DFT results

compound & symmetry & functional & result & experiment \\
\hline
CsAuCl6 & No. 166 & hybrid DFT (HSE06) & computed smallest direct band-gap energy Eg,dir 1.75 eV & - \\
Ti2MoN3 & No. 189 & DFT (r2SCAN) & shear modulus G 187 GPa; elastic modulus 467 GPa & - \\
samarium(III) oxide & No. 206 & hybrid DFT (HSE06) & enthalpy of formation -3.6 eV per atom & formation enthalpy -1827 kJ/mol (powder, 298.15 K, calorimetry) \\
Hf3B4Bi3 & No. 164 & r2SCAN+rVV10 & computed band-gap energy 0.0 eV & - \\
NiZr2NbTe6 & No. 2 & DFT (r2SCAN) & largest site-resolved magnetic moment 0.37 μB; net magnetization 0.00 T; absolute value of the spin polarization at EF 0.0 %; magnetic energy difference ΔE = E_other − EFM (lowest-energy other order) -3 meV per magnetic atom & - \\
lanthanum manganite & No. 14 & r2SCAN+U & net magnetic moment μ 0.8 μ_B/atom & - \\
O3-NaScO2 & - & diffusion Monte Carlo on cohesion (with LDA's fixed nodes) & diffusion Monte Carlo cohesive energy 5.74 eV per atom & - \\
Hf2Br6Cl & C2/m & r2SCAN+rVV10 & relative mass loss Δm/m0 for the first Br removal step 18.3 % & - \\